Simulation summary

When LaCo9Si4 (I4/mcm) is calculated with r2SCAN meta-GGA, the calculated band gap is 0.00 eV. Experiment gives it a band gap of 0 eV (a metal, no gap).
We ran r2SCAN meta-GGA on Ti2ReB2 (P4/mbm) and found that its calculated band gap is 0.00 eV.
We ran GW (G₀W₀@HSE06) on In3AlN4 (Cm) and found that its calculated band gap is 1.82 eV.
We ran HSE06 hybrid DFT on Ba4OF6 (P-42m) and found that its calculated band gap is 3.82 eV.
When Cd2MnTe3 (P3m1) is calculated with HSE06 hybrid DFT, the calculated band gap is 1.94 eV.
We ran HSE06 hybrid DFT on MgHgO2 (R-3m) and found that its calculated band gap is 3.21 eV.
We ran r2SCAN meta-GGA on Ba3Cr2MoO9 (P6_3/mmc) and found that its calculated band gap is 1.08 eV.
We ran HSE06 hybrid DFT on ThAsN (P21/m) (remark: without spin-orbit coupling) and found that its calculated band gap is 0.00 eV.
When ZnInAsSe (R3m) is calculated with HSE06 hybrid DFT, the calculated band gap is 1.03 eV.
We ran HSE06+D3 on SrZrSe3 (Pnma) and found that its calculated band gap is 0.61 eV.
When SrS2 (I4/mcm) is calculated with HSE06 hybrid DFT, the calculated band gap is 2.34 eV. In the lab, SrS2 (C2/c) shows a band gap of 2.47 eV (nanostructure, diffuse reflectance).
We ran HSE06 hybrid DFT on AgCuZnGeTe4 (I-4) and found that its calculated band gap is 0.36 eV.
When Mg3MnTe4 (Pmn2_1) is calculated with HSE06 hybrid DFT, the calculated band gap is 3.23 eV.
When BaAl4O7 (C2/c) is calculated with HSE06 hybrid DFT, the calculated band gap is 5.41 eV.
When Mn3B (Pnma) is calculated with r2SCAN meta-GGA, the calculated band gap is 0.00 eV.
We ran HSE06 hybrid DFT on HgPo (Fm-3m) and found that its calculated band gap is 0.00 eV.
We ran HSE06 hybrid DFT on Ba3Ti2O7 (I4/mmm) and found that its calculated band gap is 3.39 eV.
We ran r2SCAN+U on Li4Fe7O12 (C2/m) and found that its calculated band gap is 1.11 eV.
We ran HSE06 hybrid DFT on K2ZnSiTe4 (C2/c) and found that its calculated band gap is 1.77 eV.
We ran HSE06 hybrid DFT on CaCr3O(PO4)3 (P2_1/m) and found that its calculated band gap is 3.40 eV.
We ran HSE06 hybrid DFT on Ag2GeS3 (Cmc2_1) and found that its calculated band gap is 1.65 eV. When it is measured, the optical gap is 2.04 eV (extrapolated as for an indirect gap, at an unstated temperature, by diffuse reflectance, on a polycrystalline sample).
We ran HSE06 hybrid DFT on β-SrCN2 and found that its calculated band gap is 4.38 eV.
When YHfF7 (P21) is calculated with HSE06 hybrid DFT, the calculated band gap is 9.18 eV.
When HfMn3 (P3m1) is calculated with r2SCAN meta-GGA, the calculated band gap is 0.00 eV.